compound & space group & system & theory & remark & result & measured \\
\hline
Sc4Li2Al3Ga & Amm2 & - & GAM & doubtful: it relaxed to a cell whose proportions differ from the given one's by over 8% & formation energy from the elements -0.08 eV/atom & - \\
As₃GaIn₃P (010) surface & No. 8 & film thickness 8.4 Å & HSE & - & calculated Eg^dir 1.690 eV & - \\
Mo₃S₄Se₄Ta & No. 1 & Te-on-Se substitution (site 3 of 4), substitution level 1/8 & BEEF-vdW & doubtful: it includes the strain energy of another functional's geometry & substitutional energy 0.60 eV & - \\
IrAsTe & P21/c & - & GGA-PBEsol & - & lowest Γ-point phonon frequency excluding acoustic modes (imaginary reported as negative) 90.67 1/cm & - \\
CdPb₂SeTe₂ & No. 44 & - & PET-MAD-S 1.6 (machine-learned potential) & - & atomic volume 30.8 Å³ per atom & - \\
MgZr2Mo & P4/mmm & neutral H interstitial, 32-atom cell, from the pure elements & HSE & doubtful: it includes the strain energy of another functional's geometry & defect formation energy -0.58 eV & - \\
Al₂CoPt & No. 4 & - & GGA-PBEsol & - & formation energy from the elements -0.72 eV/atom & - \\
Ruddlesden-Popper Ba₂O₄Zr & No. 139 & Ca-on-Ba substitution, substitution level 1/10 & HSE & doubtful: it includes the strain energy of another functional's geometry & substitutional energy 0.47 eV & - \\
Al₄CuRu₃ & No. 47 & neutral Cu-site vacancy, supercell size: 32 atoms, reference: pure elements & optPBE-vdW & doubtful: it includes the strain energy of another functional's geometry & defect formation energy 0.79 eV & - \\
Pb₄S₂Se₃Sn (010) surface & No. 8 & film thickness 4.2 Å & TM & - & calculated Eg^dir 1.511 eV & - \\
Co₂Ti₃W & No. 123 & - & HSE & - & electronic density of states near the Fermi level (within about 0.4 eV) 0.598 states/eV per atom & - \\
Mo3S2Se4 & - & sheet & r²SCAN+D3(BJ)-ATM & - & calculated widest gap in the density of states around EF 1.639 eV; calculated highest occupied to lowest unoccupied eigenvalue gap 1.639 eV & - \\
A15 Nb₃Pt & No. 223 & - & GGA-PBEsol & - & atomic volume 16.8 Å³ per atom & volume = 17.13 Å³/atom (diffraction) \\
ordered SnS₁.₅Te₀.₅ & - & freestanding sheet & GGA-PBEsol & - & ionization potential 5.91 eV & - \\
Pb₃Se₅Sn₂ (112̄0) surface & No. 166 & film thickness 8.5 Å & SCAN & - & CBM depth below vacuum 3.56 eV & - \\
AlInPSb & No. 156 & Bi-on-Sb substitution, x_Bi = 11.1% & GGA-PBEsol & - & electronic density of states near the Fermi level (within about 0.4 eV) 0.146 states/eV per atom & - \\